Q: What does DFT (r2SCAN) give for Sc2CoCu2 (space group I4/mmm)?
A: The DOS(EF) is 0.38 per eV per atom.

Q: What does r2SCAN+U give for NaTl2Ni2F7 (space group I4/mmm)?
A: The convex hull distance ΔE_hull is 28 meV per atom, the volumetric mass density is 6.46 g/cm^3 and the E_form (SOC) is -2.256 eV atom⁻¹.

Task: estimate the r2SCAN+rVV10 result for C16H12BrClO2S (space group P-1).
Answer: convex hull distance ΔE_hull 243 meV per atom, cohesion energy 5.03 eV atom⁻¹ and volumetric mass density 1.74 g/cm^3

Q: What does hybrid DFT (HSE06) give for zinc carbodiimide (ZnCN2) (space group I-42d)?
A: The computed direct gap Eg^dir is 5.30 eV and the computed band gap in the presence of spin-orbit coupling is 4.90 eV.
Experiment gives it a band gap of 4.32 eV (indirect gap).